DFT results

compound & symmetry & method & electron-phonon coupling strength λ & average distance an electron travels between collisions at room temperature [nm] & experimental value \\
\hline
rock-salt ScP & Fm-3m & DFT (PBEsol) & 0.117 & 30.59 & - \\
Al & Fm-3m & DFT (PBEsol) & 0.406 & 23.12 & electron–phonon coupling constant = 0.38 (by McMillan's formula, inverted McMillan formula from Tc and the Debye temperature) \\